DFT results

formula  space group  case  functional  remark  result  expt.
orthorhombic PbBi2HfO6  Pmm2  -  r²SCAN  -  mean electron mass 0.57 electron masses  -
WZ gallium(III) arsenide  -  -  GGA-PBE  without LO-TO splitting  top optical phonon 253 cm⁻¹  GaAs (P63mc): highest zone-centre phonon 267 cm⁻¹ (nanostructure, Raman scattering at room temperature)
GeSb2STe3  -  two-dimensional (2D) nanosheet, uniaxially strained in-plane by +3%, normal to a shortest lattice vector  r²SCAN  doubtful  electron affinity 4.71 eV  -
B2 CuZr  -  uniaxial [110] strain of -1%  SevenNet-0 (machine-learned potential)  -  volume 17.5 Å³ per atom  -
tetragonal silicon dioxide  I4/mmm  pressure: 3 GPa  GGA-PBEsol  -  volume 17.3 Å³ per atom  SiO2 (P3221) at ambient pressure: volume 12.55 Å³/atom (diffraction)
tetragonal CdHgSe2  P-4m2  under biaxial strain of -0.5% in the (001) plane  GGA-PBEsol  -  volume 28.6 Å³ per atom  -
MoSi2-type Zr2Pd  -  -  GGA-PBEsol  -  density 8.233 g/cm³; mean distance to the nearest neighbour 2.871 Å; lattice constant a 3.315 Å; lattice constant c 10.61 Å; mean distance from the Zr site to its 14 nearest neighbours 3.142 Å  a = 3.313, c = 10.916 Å (C11b); Zr2Pd (amorphous): density 7.85 g/cm³ (melt-spun metallic glass, nominal composition)
Hf4AlN3  P63/mmc  -  PET-MAD-S 1.6 (machine-learned potential)  -  energy of formation -1.54 eV per atom  -
tetragonal Rb3K3Au2O2  P-4m2  uniaxial [110] strain of -1.2%  SevenNet-l3i5 (machine-learned potential)  -  volume 32.6 Å³ per atom  -
LuBa2Cu3O6  P4/mmm  +2% biaxial strain in the (110) plane  r2SCAN+D4  -  density of states within about 0.4 eV of the Fermi level 0.385 states/eV per atom; energy relative to the unstrained cell 7.055 meV/atom; mean in-plane stress, positive in tension 3.641 GPa  -
orthorhombic SiCN2H5BrCl2  Pmm2  pressure: 1.5 GPa  rev-vdW-DF2  -  lattice constant a 5.345 Å; lattice constant b 5.664 Å; lattice constant c 5.568 Å; density 2.206 g/cm³; mean distance to the nearest neighbour 1.501 Å; shortest distance from C to its first shell of neighbours 1.091 Å  -
rhombohedral GaAl3O6  R3  -  HSE06  -  computed smallest direct gap 6.463 eV  GaAl3O6 (alloy, R-3c): band gap 7.88 eV (film, XPS energy-loss onset)
orthorhombic Mg7ZnO8  Cmmm  -  PET-OMAD-S+D3(BJ) (machine-learned potential)  -  volume 9.2 Å³ per atom  -
zinc-blende gallium bismuthide  F-43m  -  GGA-PBE  without LO-TO splitting  top optical phonon 169 cm⁻¹  -
monoclinic Si3Ge5  Cm  -  GGA-PBEsol  -  volume 21.8 Å³ per atom  -
orthorhombic distrontium ruthenate  Fmmm  -  WC  -  density of states within about 0.4 eV of the Fermi level 0.478 states/eV per atom  -